Computed values

With PBEsol, we obtain for zircon GdVO4 a volume of 13.6 Å³ per atom. In the lab, GdVO4 (I41/amd) shows a volume of 13.63 Å³/atom (diffraction).

Calculations on Sc3Rh2Pt in P4/mmm (-2% biaxial strain in the (001) plane) with HSE06 (remark: doubtful: the k-mesh, or the interpolation on it, may be too coarse) yield a volume of 16.5 Å³ per atom.

Calculations on Rb2FeF5 in P4/mmm (-3% uniaxial strain along [001]) with r2SCAN yield a volume of 18.7 Å³ per atom. Measurements on unstrained Rb2FeF5 (Pnma) find a volume of 16.48 Å³/atom (diffraction).

With MS-B86bl, we obtain for TaNbN2 in P-3m1, no. 164 (+1.5% (11-20) biaxial strain) a volume of 11.0 Å³ per atom.

Calculations on Y2S2Te in P-3m1 with LDA yield a volume of 24.8 Å³ per atom.

Calculations on TiReS3Se in R3m, no. 160 with HSE06+D3(BJ) yield a volume of 17.3 Å³ per atom.

With r2SCAN, we obtain for Fe5Co4Si3 in Imm2 a volume of 10.8 Å³ per atom.

With HSE06, we obtain for Nb5WMo4 in P4/mmm, no. 123 a volume of 16.5 Å³ per atom.

Calculations on Hf2AuNiCu2In2 in P-4m2 with r2SCAN yield a volume of 16.6 Å³ per atom.

Calculations on SnC12Si in R3m, no. 160 with PET-OMat-S (machine-learned potential) yield a volume of 7.8 Å³ per atom.

With rev-vdW-DF2, we obtain for TiWS2Se2 in P-3m1, no. 164 a volume of 19.6 Å³ per atom.

With PBEsol, we obtain for TiFe2Ga5 in I4/mmm a volume of 13.6 Å³ per atom.

With PBEsol, we obtain for AlNb2Mo in P4/mmm, no. 123 a volume of 16.5 Å³ per atom.

Calculations on CaNiF6 in R-3 (+2.4% biaxial strain in the (11-20) plane) with PBEsol yield a volume of 13.1 Å³ per atom.

Calculations on CuPb5 in P4/mmm, no. 123 with SevenNet-0 (machine-learned potential) yield a volume of 28.4 Å³ per atom.

Calculations on SrZnC2O6 in R-3, no. 148 with PBEsol+D3 yield a volume of 11.4 Å³ per atom.

With PET-MAD-S 1.6 (machine-learned potential), we obtain for Pt5CuP in P4/mmm, no. 123 (+1.5% (001) biaxial strain) a volume of 15.0 Å³ per atom.

With PBEsol, we obtain for Co3Ir4 in I4/mmm, no. 139 a volume of 12.6 Å³ per atom.

Calculations on Zr2WMoS8 in Pmm2, no. 25 with r²SCAN+D3(BJ) yield a volume of 20.0 Å³ per atom.

With PBEsol, we obtain for Ba2CuB2O6 in R-3m, no. 166 a volume of 12.1 Å³ per atom. As measured, Ba2CuB2O6 (Pnma) has a volume of 14.30 Å³/atom (diffraction).

Calculations on Ca2MgAu2 in Immm, no. 71 with BEEF-vdW yield a volume of 25.8 Å³ per atom.

Calculations on Cu2In2S3Te in C2, no. 5 (at 1 GPa) with r2SCAN yield a volume of 22.9 Å³ per atom.

With PBEsol, we obtain for CaC4O4 in I41/amd (-1.6% uniaxial strain along [100]) a volume of 13.3 Å³ per atom.

With r2SCAN, we obtain for AlB2-type VB2 a volume of 7.8 Å³ per atom. In the lab, it shows a volume of 7.82 Å³/atom (diffraction).

Calculations on CsHg2GaTe4 in I222 with PBEsol+D3(BJ) (remark: doubtful: it relaxed to a cell whose proportions differ from the given one's by over 8%) yield a volume of 33.3 Å³ per atom.

Calculations on Ag2FeCuP2O8 in P-4, no. 81 (uniaxially strained by +3% along [001]) with SevenNet-0 (machine-learned potential) (remark: doubtful: it relaxed to a cell whose proportions differ from the given one's by over 8%) yield a volume of 14.7 Å³ per atom.

With PET-MAD-S 1.6 (machine-learned potential), we obtain for YCo2Si2 in I4/mmm, no. 139 (at 10 GPa) a volume of 13.5 Å³ per atom.

Calculations on Mg3WN4 in C2/m (+0.5% biaxial strain in the (001) plane) with MACE-MPA-0 (machine-learned potential) yield a volume of 12.9 Å³ per atom.

With MACE-MPA-0 (machine-learned potential), we obtain for ZnPtO3 in Cmmm, no. 65 a volume of 11.5 Å³ per atom.

With r²SCAN+rVV10, we obtain for CS2 in P4_2/mnm, no. 136 (at 2 GPa) a volume of 22.0 Å³ per atom.

With MACE-MPA-0 (machine-learned potential), we obtain for TiS in I4_1md, no. 109 a volume of 14.8 Å³ per atom. When TiS (R-3m) is measured, the volume is 14.86 Å³/atom (diffraction).

With PBEsol, we obtain for Sn5S2SeTe2 in R-3m (at 2 GPa) a volume of 26.1 Å³ per atom.